At the HSE06@PBE level, a C_N center (site 1 of 4) in α-trisilicon tetranitride (sublattice concentration 1/16) shows a calculated largest gap near EF of 3.521 eV, a calculated energy gap between occupied and unoccupied states of 2.328 eV, a total magnetization of the cell of 1 Bohr magnetons and a max. atomic spin moment ms of 0.228 Bohr magnetons. In experiments on undoped Si3N4 (P31c), the optical gap is 5.6 eV (powder, diffuse reflectance edge).

At the PET-OMat-S (machine-learned potential) level, the (11-20) face of Mn2STe (R3m) (slab thickness = 8.3 Å) shows a surface formation energy of 0.28 J m⁻².

According to PBE, the (1 0 0) face of Ir4Pd (C2/m) (slab thickness = 11.9 Å) has a surface formation energy of 2.44 J m⁻².

According to r2SCAN, a Ga_Si center in ZrSiC2 (R3m) (sublattice concentration 1/7) has a substitutional energy of 1.54 eV.

According to PBE, a Zn_Fe center in CoFe (R-3m) (sublattice concentration 1/16) has a unit-cell edge length a of 2.534 Å, a unit-cell edge length c of 12.26 Å, an average nearest-neighbor distance at the 12-coordinate dopant site of 2.537 Å and a relative change in mean atomic volume of 0.229 %.

According to PBE, Nb3CN2 (P-6m2) has a unit-cell edge length a of 2.993 Å, a unit-cell edge length c of 8.614 Å, a ρ of 7.921 g/cm^3, a ⟨dNN⟩ of 2.233 Å and a min. internuclear distance of 2.227 Å.

At the PBE level, IrMoO5 (Amm2) shows a unit-cell edge length a of 3.775 Å, a b-axis length of 3.936 Å, a unit-cell edge length c of 12.46 Å, a ρ of 6.606 g/cm^3, a ⟨dNN⟩ of 1.894 Å and a min. internuclear distance of 1.783 Å.

At the PBEsol level, Ge2Si3C3Sn2 (P3m1) shows a DOS near EF (about ±0.4 eV) of 0.088 states/eV per atom.

At the SevenNet-0+D3(BJ) (machine-learned potential) level, a neutral Va_Te center (site 2 of 2) in InTe (indium(II) telluride) (P-6m2) (Te-rich environment, 32 atoms per supercell) shows an E_form of 1.67 eV.

According to r2SCAN+rVV10, a two-dimensional structure of GeSb2Se4 (R3m) (thickness of 2 layers) (remark: doubtful) has an E_vac − EF of 4.52 eV.

At the optB88-vdW level, a neutral Va_S center (site 1 of 4) in WMo3S8 (Pmm2) (relative to the pure elements, supercell of 24 atoms) (remark: doubtful: it includes the strain energy of another functional's geometry) shows an E_form of 3.20 eV.

According to PBEsol, the (1 1 1) face of Li2O (dilithium oxide) (Fm-3m) (slab thickness = 13.2 Å) has a VBM depth below vacuum of 3.97 eV.

At the LDA level, the (001) surface of TiIrSi2 (P21/m) (12.0 Å film) (remark: doubtful: it includes the strain energy of another functional's geometry) shows a surface formation energy of 2.32 J m⁻².

At the PBEsol level, Sn2FeTaO6 (Fm-3m) (remark: not the ground state) shows a DOS near EF (about ±0.4 eV) of 0.186 states/eV per atom, a spin polarization ratio near the Fermi energy of -6.13 % and a max. atomic spin moment ms of 3.947 Bohr magnetons.

At the B3LYP level, a Cu_Mg center in spinel MgRh2O4 (sublattice concentration 1/8) (remark: doubtful: the step to a band edge, which was taken from another method's bands, may not hold here) shows a calculated energy gap between occupied and unoccupied states of 1.115 eV.

At the PBE level, an O_N center in WC-type tungsten mononitride (sublattice concentration 1/18) (remark: doubtful: it includes the strain energy of another functional's geometry) shows a substitutional energy of -0.39 eV.